Computed values

compound  space group  system  method  remark  result  measured
N<sub>2</sub>RuZr  R-3m  -  DFT-LDA  -  computed minimum direct energy gap 0.622 eV  -
CaIn2Si2  P2  Sb substituting for Si (5-fold site), 1 in 12  GGA-PBEsol  -  cell length a 4.443 Å; b-axis length 7.161 Å; c-axis length 4.364 Å; ⟨d⟩ from the doped site to its 5 NNs 2.931 Å; change in cell volume per atom 2.344 %  -
BeCd<sub>3</sub>S<sub>3</sub>Se  R3m  -  r²SCAN  -  cell length a 8.007 Å; c-axis length 9.934 Å  -
1T-titanium diselenide  P-3m1  -  DFT-LDA  -  density of states within about 0.2 eV of the Fermi energy 0.332 states/eV per atom; average band velocity magnitude at E<sub>F</sub> 4.293 10⁵ m/s  -
I<sub>2</sub>Te<sub>2</sub>Th  C2/m  sheet, 2-layer-thick film  HSE  -  electron affinity 4.1 eV  -
Ga2AlAs3  P3m1  (11-20) surface, 4.0 Å film  DFT-LDA  -  ionization energy 5.4 eV  -
AlBiGaInSb<sub>4</sub>  I-4  -  PET-MAD-S 1.6 (machine-learned potential)  doubtful: the cell and its end members may not have kept one structure  mixing enthalpy with respect to I-42m In<sub>2</sub>GaAlSb<sub>4</sub> and I-42m Bi<sub>2</sub>GaAlSb<sub>4</sub> 21.21 meV atom⁻¹  -
NiPtSi<sub>2</sub>  Pmc2<sub>1</sub>  -  GGA-PBE  -  density of states within about 0.2 eV of the Fermi energy 0.248 states/eV per atom  -
In4SbAs3  P-43m  -  PET-OMat-S+D3(BJ) (machine-learned potential)  -  volume per atom 30 Å³ per atom  -
thorium oxyselenide  P4/nmm  (1 0 0) face, 10.0 Å thick layer  r²SCAN  -  ionization energy 4.5 eV  -
AuZr2  I4/mmm  -  DFT-LDA  -  computed E<sub>gap</sub> 0.0 eV  -
lithium-intercalated graphite (C<sub>6</sub>Li)  -  B on the C site (BC), 5.56% B-doped  DFT-LDA  -  density of states within about 0.4 eV of the Fermi energy 0.150 states/eV per atom  -
M'-YTaO4  P2/c  -  DFT-LDA  -  volume per atom 12 Å³ per atom  volume 12.21 Å³/atom (diffraction)
GeSiCSn  P63mc  neutral Si-on-Sn antisite, 32-atom cell  GGA-PBEsol  -  density of states within about 0.4 eV of the Fermi energy 0.114 states/eV per atom  -
BrCl<sub>4</sub>Na<sub>5</sub>  C2/m  Li on the Na site (LiNa) (site 3 of 3), 1 in every 15 substituted  r²SCAN+rVV10  doubtful: it includes the strain energy of another functional's geometry  substitution energy E<sub>sub</sub> 0.2 eV  -
CMgNi<sub>3</sub>  R-3m  B on the C site (BC), 1 in every 7 substituted  r²SCAN  -  substitution energy E<sub>sub</sub> -0.5 eV  -
indium bismuthide  P4/nmm  (0 0 1) face, 14.7 Å thick layer  GGA-PBEsol  doubtful  density of states within about 0.2 eV of the Fermi energy 0.343 states/eV per atom  -
ClO<sub>3</sub>Rb  R3m  neutral Rb vacancy (VRb), 35-atom supercell  GGA-PBE  -  mean outward relaxation of the nearest neighbours around the defect 0.223 Å; displacement d<sub>max</sub> of the most displaced host atom 0.288 Å  -
SnC  P63mc  (10-10) surface, 12.3 Å film, hydrogen-capped  SevenNet-0 (machine-learned potential)  -  surface energy referenced to the bulk and molecular H<sub>2</sub> -0.079 J/m²  -
CsCl-type ruthenium aluminide  -  -  GGA-PBE  -  cell length a 3.004 Å; crystal density 7.846 g/cm^3; average nearest-neighbor distance ⟨d<sub>NN</sub>⟩ 2.601 Å; smallest interatomic separation 2.601 Å  a = 2.992 Å (diffraction), density 7.87 g/cm³ (CsCl type (B2), theoretical density)
Pb<sub>4</sub>Se<sub>3</sub>Te  R-3m  neutral Se vacancy (VSe) (site 1 of 2), 32-atom supercell  GGA-PBEsol  doubtful  total magnetic moment per cell 0.187 μ_B; maximum site-projected spin moment 0.013 μ_B  -
F<sub>10</sub>NaSb<sub>3</sub>  P6<sub>3</sub>  neutral interstitial Cu (Cu<sub>i</sub>), 28-atom simulation cell, with respect to the elemental phases  GGA-PBE  -  formation energy E<sub>f</sub> 2.7 eV  -
Ge<sub>3</sub>Si<sub>2</sub>Sn<sub>3</sub>  P3m1  neutral native Si interstitial (Si<sub>i</sub>), 32-atom simulation cell, with respect to the elemental phases  r²SCAN  doubtful: it includes the strain energy of another functional's geometry  formation energy E<sub>f</sub> 2.8 eV  -
Co<sub>2</sub>Mo<sub>2</sub>Si<sub>3</sub>Ti  Cmcm  -  SevenNet-l3i5 (machine-learned potential)  -  volume per atom 13 Å³ per atom  -